rhombohedral Ge2SSe (space group #166) was studied in DFT-PBE, where its cell volume per atom equals 21.2 Å^3/atom.

monoclinic Y3Sc2AlN6 (space group #8) was studied in DFT-PBEsol, where its cell volume per atom equals 12.4 Å^3/atom.

alpha-Ti (+0.5% uniaxial deformation along [1-100]) was studied in DFT-r2SCAN, where its cell volume per atom equals 17.3 Å^3/atom. Measurements on unstrained Ti (P63/mmc) find a volume of 17.64 Å³/atom (diffraction).

Within PW91, B4 MgO (at 3 GPa) is found to have a cell volume per atom of 11.1 Å^3/atom. As measured, MgO (Fm-3m) at ambient pressure has a volume of 9.34 Å³/atom (diffraction).

Within MACE-MPA-0 (machine-learned potential), monoclinic Pt2Ni2GeSi3 (space group #6) (+1% equibiaxial strain in (100)) is found to have a cell volume per atom of 14.2 Å^3/atom.

Within DFT-PBE, B3 MgTe is found to have a cell volume per atom of 34.4 Å^3/atom. In the lab, MgTe (P63mc) shows a volume of 32.42 Å³/atom (diffraction).

Within DFT-r2SCAN, vacancy-ordered double perovskite Rb2SnBr6 (space group Fm-3m) (+3% biaxial strain in the (110) plane) is found to have a cell volume per atom of 36.0 Å^3/atom.

Within DFT-PBEsol, CdZnSSe (space group P3m1) is found to have a cell volume per atom of 23.4 Å^3/atom.

tetragonal Hf2GeSiTe2 (space group #115) was studied in DFT-PBE (remark: doubtful: it relaxed to a cell whose proportions differ from the given one's by over 8%), where its cell volume per atom equals 23.3 Å^3/atom.

Within DFT-PBEsol, RuCoNiSi6 (space group I4mm) is found to have a cell volume per atom of 13.4 Å^3/atom.

Within GFN1-xTB (tight binding), α-Si3N4 (space group #159) (+1.5% equibiaxial strain in (11-20)) is found to have a cell volume per atom of 11.6 Å^3/atom. Experiment gives unstrained Si3N4 (P31c) a volume of 10.49 Å³/atom (diffraction).

Within MACE-MPA-0 (machine-learned potential), orthorhombic Zn5S3SeTe (space group #44) is found to have a cell volume per atom of 22.6 Å^3/atom.